Calculated properties

SnSiTe3 (P-31m), (0001) surface / r²SCAN / work function: 4.94 eV
La<sub>3</sub>O<sub>6</sub>Tl (Ia-3, cubic) / r²SCAN / volume: 17.6 Å³ per atom
Fe<sub>5</sub>Li<sub>5</sub>Ni<sub>2</sub>O<sub>12</sub> (P2/m, monoclinic) / r2SCAN+U / shear modulus: 85 GPa / Young's modulus: 213 GPa
B<sub>6</sub>Ba<sub>7</sub>HfO<sub>18</sub> (R-3, rhombohedral) / HSE / calculated band gap: 6.00 eV
MgMnO<sub>3</sub> ilmenite / r²SCAN / largest atomic moment: 2.50 μB / magnetisation: 0.00 T / lead of parallel spins over the best other order: -2 meV per magnetic atom [measured: ordered moment 2.527 μB (for Mn, 3 K, powder neutron diffraction)]
L21 Co<sub>2</sub>GaNb / r2SCAN+rVV10 / formation energy: -0.35 eV per atom
BaF<sub>6</sub>Sn (R-3, rhombohedral) / r2SCAN+rVV10 / bulk modulus: 50 GPa
AuO<sub>6</sub>Sc<sub>3</sub> (Pbca, orthorhombic) / r²SCAN / density: 5.73 g/cm³ / energy above competing phases: 100 meV/atom / cohesive energy: 6.09 eV/atom
AlK<sub>2</sub>NaO<sub>3</sub> (C2/m, monoclinic) / r²SCAN / volume: 15.7 Å³ per atom
Cu<sub>8</sub>Rh (I4/mmm, tetragonal) / r²SCAN / net magnetic moment: 0.00 μB per atom
Ca<sub>2</sub>FeO<sub>6</sub>Pd (P2<sub>1</sub>/c, monoclinic) / HSE / calculated band gap: 0.19 eV
AuCa<sub>2</sub>Si<sub>2</sub>(121) surface (Immm, orthorhombic) / r²SCAN / surface energy: 0.74 J/m²
Al<sub>2</sub>CS (R-3m, rhombohedral) / r²SCAN / bulk modulus: 44 GPa
AlFe<sub>4</sub>Zr (F-43m, cubic) / derived from the RPA on the volume (on r2SCAN's orbitals) / density by the RPA: 6.94 g/cm³
Co<sub>2</sub>In<sub>4</sub>SbZr<sub>4</sub> (P2/m, monoclinic) / r²SCAN / formation energy: -0.40 eV per atom
LaNi<sub>2</sub>P<sub>2</sub> (I4/mmm, tetragonal) / PBEsol+DMFT at 600 K with a fixed double counting / magnetic ions' share of the states at the poorer edge of the gap by DMFT, taken as 0 if there is no gap or a wide band sets it: 0.00 %
cation-ordered orthorhombic N<sub>2</sub>TiZn / the RPA on the bulk modulus (on r2SCAN's orbitals) / bulk modulus by the RPA: 164 GPa
BaFe<sub>2</sub>H<sub>6</sub> (P-31m, trigonal), spin-restricted / r²SCAN / density: 4.69 g/cm³ / cohesive energy: 2.89 eV/atom
RhSnTe (P2<sub>1</sub>/c, monoclinic) / HSE / calculated band gap: 0.51 eV
C<sub>3</sub>Nb<sub>2</sub>Zr (P-3m1, trigonal) / r²SCAN / volume: 11.8 Å³ per atom
FeSiTc<sub>2</sub> (Fm-3m, cubic) / PBEsol+DMFT at 600 K with a fixed double counting / magnetic ions' share of the states at the poorer edge of the gap by DMFT, taken as 0 if there is no gap or a wide band sets it: 0.00 % / mean lasting moment of the Fe atoms by DMFT: 2.23 μB
Er2Re3Co (P63/mmc) / r²SCAN / bulk modulus: 184 GPa
O<sub>4</sub>TaV (I4<sub>1</sub>md, tetragonal) / HSE / net magnetic moment: 0.33 μB per atom
Cr<sub>3</sub>MoO<sub>6</sub> (R3, rhombohedral) / r2SCAN+U+rVV10 / largest atomic moment: 2.45 μB / magnetisation: 0.00 T / lead of parallel spins over the best other order: -90 meV per magnetic atom